DFT results

Calculations on Sr3P2 (space group C2/m) with HSE06 yield a volume of 32.6 Å³ per atom.
Calculations on orthorhombic GeSiC (space group Imm2, No. 44) with PET-OMAD-S (machine-learned potential) yield a volume of 14.1 Å³ per atom.
With optB88-vdW, we obtain for orthorhombic Hf2Sn (space group Cmmm, No. 65) a volume of 22.1 Å³ per atom.
With PBEsol, we obtain for orthorhombic Sr2Na2AsPO8 (space group Amm2, No. 38) a volume of 14.5 Å³ per atom.
With HSEsol, we obtain for orthorhombic BaCu2O3 (space group Cmmm, No. 65) a volume of 14.5 Å³ per atom.
Calculations on 3R-NbSe2 (space group R3m, No. 160) with GFN1-xTB (tight binding) (remark: doubtful: it relaxed to a cell whose proportions differ from the given one's by over 8%) yield a volume of 17.7 Å³ per atom. As measured, NbSe2 (R3m) has a volume of 21.62 Å³/atom (diffraction).
With vdW-DF2, we obtain for orthorhombic Nb3CN2 (space group Amm2, No. 38) a volume of 12.5 Å³ per atom.
With SevenNet-l3i5 (machine-learned potential), we obtain for monoclinic Ti2W (space group C2/m, No. 12) a volume of 16.3 Å³ per atom.